Simulation summary

* Mg3 O4 Zn1 (#139): r2SCAN+rVV10 bulk modulus B0 176 GPa
* Lu2 Mg1 S4 (#227): DFT-r2SCAN bulk modulus B0 70 GPa
* Sn1 Zr3 (#221): DFT-r2SCAN bulk modulus B0 105 GPa
* Ag2 C1 Ti2 (#166): DFT-r2SCAN bulk modulus B0 123 GPa
* Ag8 B7 Gd1 Hg15 Se32 Zn1 (#1): r2SCAN+rVV10 bulk modulus B0 40 GPa
* Au1 S2 Ta14 (#139): DFT-r2SCAN bulk modulus B0 166 GPa
* tetragonal Ba2YCu3O6 (P4/mmm): r2SCAN+U bulk modulus B0 107 GPa; vs lab value: bulk modulus 125 GPa (tetragonal, high-pressure X-ray diffraction)
* InIrO4 (P21/c): DFT-r2SCAN bulk modulus B0 205 GPa
* Na1 S2 Se2 Sn1 Sr4 (#59): DFT-r2SCAN bulk modulus B0 39 GPa
* Ag1 Cd1 Cu1 Ge1 Se4 (#82): r2SCAN+rVV10 bulk modulus B0 62 GPa
* Ac1 O1 (#166): r2SCAN+rVV10 bulk modulus B0 87 GPa
* Ge5 Mg1 O14 Sr3 (#150): DFT-r2SCAN bulk modulus B0 94 GPa
* cubic perovskite CsSnCl3: r2SCAN+rVV10 bulk modulus B0 27 GPa
* Li16 S11 V3 (#166): r2SCAN+rVV10 bulk modulus B0 55 GPa
* S1 Zn1 (#136): DFT-r2SCAN bulk modulus B0 71 GPa; vs lab value: S1 Zn1 (F-43m): bulk modulus 77.1 GPa
* MgHfTiRu3 (P3m1): DFT-r2SCAN bulk modulus B0 189 GPa